Calculated properties

DFT-HSE06 predicts that SrCaNBr (P$\bar{3}$m1, no. 164) (using the SrCaNI cell parameters) has a computed band-gap energy of 2.67 eV.

GW (G₀W₀@r2SCAN) gives TiGeO4 (Cmmm) a computed band-gap energy of 3.02 eV.

DFT-HSE06 gives intermetallic RhAuCuZn (Pmmm, no. 47) a computed band-gap energy of 0.00 eV.

RS-DDH predicts that Ba4PbO5 (I4) has a computed band-gap energy of 3.93 eV.

rVV10 gives ordered BiSbS₀.₅Se₀.₅Te₂ (#8) a computed band-gap energy of 0.26 eV.

DFT-r2SCAN predicts that Ti$_{3}$NbC$_{2}$N$_{2}$ (Pmm2, no. 25) has a computed band-gap energy of 0.00 eV.

DFT-HSE06 gives intermetallic LaNiAgGa (R3m, no. 160) (using the LaNiCuGa cell parameters) a computed band-gap energy of 0.00 eV.

r2SCAN+SOC gives monoclinic GeNbSi₂C₃Sn (Cm, #8) (fixed GePbSi₂C₃Sn cell) a computed band-gap energy of 0.00 eV.

HISS gives lead mercury tin telluride (Pb$_{3}$HgSn$_{2}$Te$_{6}$) (Amm2, no. 38) a computed band-gap energy of 0.00 eV.

DFT-HSE06 gives platinum monosulfide (P4$_{2}$/m, no. 84) (-1.5% [110] uniaxial strain) a computed band-gap energy of 1.20 eV. Experiment gives unstrained PtS (P42/mmc) an optical gap of 1.4 eV (at an unstated temperature, by diffuse reflectance).

GFN1-xTB (tight binding) predicts that rhombohedral tungsten disulphide (-1.2% (0001) biaxial strain) (remark: doubtful: it relaxed to a cell whose proportions differ from the given one's by over 8%) has a computed band-gap energy of 1.82 eV. Measurements on unstrained WS2 (3R, R3m) find an optical gap of 2.07 eV.

HSE12s predicts that intermetallic AgSc$_{4}$Zr (P4/mmm, no. 123) has a computed band-gap energy of 0.00 eV.

DFT-PBEsol predicts that tetragonal barium plumbate (+2% (100) biaxial strain) (remark: doubtful: the gap is so narrow that the bands may be crossed or inverted) has a computed band-gap energy of 0.11 eV.

DFT-r2SCAN gives barium lanthanum tantalum oxide (Ba$_{2}$LaTaO$_{6}$) (R$\bar{3}$, no. 148) ((10$\bar{1}$0) biaxial strain, ε$_{∥}$ = +2.4%, ε$_{⊥}$ = 0) a computed band-gap energy of 4.02 eV.

DFT-HSE06 predicts that intermetallic TaNi$_{5}$ (P$\bar{6}$2m, no. 189) has a computed band-gap energy of 0.00 eV.

PBEsol+DMFT predicts that titanium chromium tin oxide (TiCrSn$_{2}$O$_{8}$) (Immm, no. 71) has a computed band-gap energy of 0.00 eV.